Simulation summary

LDA predicts that δ-NTi ((001)-plane biaxial strain: -1%) has an average volume per atom of 9.0 A^3/atom. When unstrained NTi (Fm-3m) is measured, the volume is 9.49 Å³/atom (diffraction). PET-OMat-S (machine-learned potential) predicts that FeNi₃S₈ in R3̄ has a second-order elastic constant C44 of 63.72 GPa, a Hill-averaged Poisson ratio of 0.253, a longitudinal sound speed in the polycrystalline material of 6.473 km/s, a transverse sound velocity vt of the polycrystalline aggregate of 3.721 km/s and a Debye temperature derived from elastic moduli of 506.5 K. r2SCAN predicts that GeTi in F4̄3m (remark: doubtful: the cell is unstable against strain in DFT) has a second-order elastic constant C11 of 62.70 GPa, a second-order elastic constant C12 of 68.66 GPa and a second-order elastic constant C44 of -3.34 GPa. PBEsol gives a 2D sheet of Mo₃SSe₃Te₂ a lattice parameter a of 3.324 Å, a b-axis length of 17.19 Å, a mean NN distance of 2.513 Å, a z_max − z_min of the atomic positions of 3.690 Å, a minimum distance from Te to its nearest neighbors of 2.688 Å and a maximum first-shell Te–neighbour separation r_max of 2.706 Å. MS2 gives 2H-AsGa (+2.4% [0001] uniaxial strain) a computed bandgap of 0.59 eV. Experimentally, unstrained AsGa (zincblende, F-43m) has a band gap of 1.41 eV (300 K, variable-angle spectroscopic ellipsometry). PBE predicts that Ge₆Si₅Sn in Pm ([010]–[100] shear strain: +3.6%) (remark: doubtful: the gap is so narrow that the bands may be crossed or inverted) has a computed bandgap of 0.05 eV. r2SCAN predicts that CsCl-type FeTi ((001)-plane biaxial strain: +1.2%) has a lowest optical phonon frequency at Γ (imaginary shown as negative) of 249.1 cm⁻¹. PBE predicts that HfZr2Al in Fm-3m (on the lattice of HfZr2Ga) has a DOS within ~0.2 eV of EF of 1.369 states/eV per atom and a Fermi velocity averaged over the Fermi surface of 2.584 10⁵ m/s. PBEsol predicts that As₄Mg₃Pd₃ in P4̄3m has an average volume per atom of 20.9 A^3/atom. PBEsol gives Li4NbO4 in I4/m (+3% uniaxial strain along [100]) an elastic strain energy of 2.135 meV/atom and a uniaxial stress (+ tensile, − compressive) of 2.371 GPa. PET-MAD-S 1.6 (machine-learned potential) gives luzonite-type In₀.₂₅Ga₀.₇₅As a lowest optical phonon frequency at Γ (imaginary shown as negative) of 66.47 cm⁻¹. HSE06 gives ordered CdS₀.₅Se₀.₅ in P6₃mc a computed smallest direct gap of 1.759 eV. SevenNet-0 (machine-learned potential) predicts that Al₄AsP₂Sb in P4̄2m has an incompressibility of 75 GPa. PBE+D3(BJ) predicts that MoSSe in P3m1 ((0001)-plane biaxial strain: +1.5%) has an average volume per atom of 18.9 A^3/atom. PBE gives AlGdO₃ in C2/m a volumetric mass density of 6.227 g cm⁻³, a mean NN distance of 1.988 Å, a lattice parameter a of 11.52 Å, a b-axis length of 3.211 Å, a c of 6.896 Å and a lattice parameter β (conventional cell) of 103.8 °. Experimentally, AlGdO3 (perovskite, Pnma) has a density of 7.4 g/cm³ (theoretical full density). GW (G0W0@PBE) gives AlCu₂O₄Sc in P2/m a computed bandgap of 3.04 eV.